First-principles data

Task: estimate the HSE06@PBE result for tetragonal SnHfSr₂O₆ in P4/mmm, tetragonal.
Answer: calculated bandgap energy 4.46 eV

Task: estimate the DFT-LDA result for a sheet of NbSSe (+2% biaxial strain in its plane).
Answer: calculated bandgap energy 0.00 eV

Task: estimate the DFT-LDA result for AuAg9In2 in P4/mmm.
Answer: calculated bandgap energy 0.00 eV

Q: What does DFT (PBE) give for Ag2SnPbI6 in P4/m?
A: The calculated bandgap energy is 0.00 eV.

Q: What does PBE+D3(BJ) give for In5GaSe5S in P3m1 (-1.5% uniaxial strain along [1-100])?
A: The calculated bandgap energy is 0.34 eV.

Task: estimate the HSE06@PBE result for Rb2SiF6 in Fm-3m.
Answer: calculated bandgap energy 9.59 eV

Task: estimate the r2SCAN meta-GGA result for zinc-blende HgSe (ε_biax = +4.5% in the (001) plane, all other strains zero).
Answer: calculated bandgap energy 0.00 eV
When unstrained HgSe (F-43m) is measured, the band gap is 0.0 eV (zero-gap material).

Task: estimate the PBE0 result for monoclinic TiGa₂O₅ in C2/c, monoclinic.
Answer: calculated bandgap energy 4.74 eV

Task: estimate the DFT-LDA result for NiPdSi2 in P21/m.
Answer: calculated bandgap energy 0.00 eV

Task: estimate the HSE06 hybrid DFT result for trigonal Mg₃Se₂Te in P3m1, trigonal (-0.75% biaxial strain parallel to (0001)).
Answer: calculated bandgap energy 2.52 eV

Task: estimate the optB86b-vdW result for thiospinel Co₂FeS₄.
Answer: calculated bandgap energy 0.00 eV

Q: What does HSE06@PBE give for monoclinic AlGaInN₃ in Cm, monoclinic?
A: The calculated bandgap energy is 2.42 eV.

Q: What does PBE0@PBE give for Hf3Si3N8 in R3 (+3.38% shear strain between [0001] and [1-100]) (remark: doubtful: the step to a band edge, which was taken from another method's bands, may not hold here)?
A: The calculated bandgap energy is 4.75 eV.

Q: What does GW (G0W0@PBE) give for NaCl-type BaS?
A: The calculated bandgap energy is 3.50 eV.
In the lab, BaS (Fm-3m) shows a band gap of 4.0 eV.

Q: What does HSEsol give for rhombohedral PbSiBi₂ in R3m, rhombohedral (under an applied pressure of 2 GPa)?
A: The calculated bandgap energy is 0.00 eV.

Task: estimate the DFT (PBEsol) result for monoclinic CrMo₅N₆ in C2/m, monoclinic (-2% biaxial strain parallel to (001)).
Answer: calculated bandgap energy 0.00 eV

Q: What does PW91 give for orthorhombic ordered HgTe₀.₅S₀.₅ in Fmmm, orthorhombic (under an applied pressure of 4 GPa)?
A: The calculated bandgap energy is 0.00 eV.

Task: estimate the DFT (PBE) result for tetragonal Ti₂SrBaO₆ in P4/mmm, tetragonal (ε_[001] = -0.75%, uniaxial).
Answer: calculated bandgap energy 1.74 eV
Measurements on Ba0.5Sr0.5TiO3 (alloy, Pm-3m) find an optical gap of 3.05 eV (film, spin-coated at 5500 rpm on Si(100), annealed 850 C, reflectance Tauc plot).

Q: What does HSE06 hybrid DFT give for rhombohedral GaInSc₂O₆ in R3, rhombohedral?
A: The calculated bandgap energy is 5.03 eV.

Q: What does DFT (PBEsol) give for α-CaF₂ (+1% biaxial strain parallel to (001))?
A: The calculated bandgap energy is 6.77 eV.
Measurements on unstrained CaF2 (fluorite, Fm-3m) find a band gap of 12.0 eV.

Q: What does vdW-DF-cx give for W2Mo3 in C2/m?
A: The calculated bandgap energy is 0.00 eV.

Task: estimate the B3LYP result for FeNbSb half-Heusler (strained +4.5% in shear between [001] and [110]).
Answer: calculated bandgap energy 1.59 eV
In experiments on unstrained FeNbSb (F-43m), the band gap is 0.41 eV (room-temperature FTIR reflectance).

Q: What does HSE06@PBE give for orthorhombic BiAgK₂ in Cmcm, orthorhombic (ε_[100] = -0.75%, uniaxial)?
A: The calculated bandgap energy is 1.19 eV.

Task: estimate the DFT (PBEsol) result for rhombohedral ordered Ga₀.₅Al₀.₅As in R3m, rhombohedral (at the lattice parameters of GaAlP₂).
Answer: calculated bandgap energy 1.14 eV

Task: estimate the PBE0 result for 2H-Si₀.₅Ge₀.₅ (-1.2% biaxial strain parallel to (11-20)) (remark: doubtful: the step to a band edge, which was taken from another method's bands, may not hold here).
Answer: calculated bandgap energy 1.39 eV
As measured, Si0.5Ge0.5 (alloy, amorphous) has an optical gap of 1.43 eV (film, hydrogenated a-Si,Ge:H, about 50 at.% Ge, magnetron sputtered, Tauc plot).

Q: What does r2SCAN+D4 give for cubic ordered RbBr₀.₇₅Cl₀.₂₅ in Im-3m, cubic (at the lattice parameters of Cs₄Br₃Cl)?
A: The calculated bandgap energy is 4.54 eV.

Task: estimate the DFT (PBE) result for orthorhombic NbSiC₂ in Ima2, orthorhombic.
Answer: calculated bandgap energy 0.00 eV

Task: estimate the HSE06@PBE result for CsInHf2O6 in P4/mmm.
Answer: calculated bandgap energy 1.28 eV

Task: estimate the rev-vdW-DF2 result for trigonal PtSnS₂Se₂ in P3m1, trigonal (strained +3.38% in shear between [11-20] and [0001]) (remark: doubtful: the gap is so narrow that the bands may be crossed or inverted).
Answer: calculated bandgap energy 0.04 eV

Task: estimate the rSCAN result for monoclinic Ni₄CaSrAs₄ in C2/m, monoclinic.
Answer: calculated bandgap energy 0.00 eV

Task: estimate the GW (G0W0@PBE) result for ScGaAl2N4 in Pm (+4.5% biaxial strain in the (010) plane).
Answer: calculated bandgap energy 3.79 eV

Task: estimate the HSE06 hybrid DFT result for cubic CdNa₆Br₈ in Fm-3m, cubic.
Answer: calculated bandgap energy 4.68 eV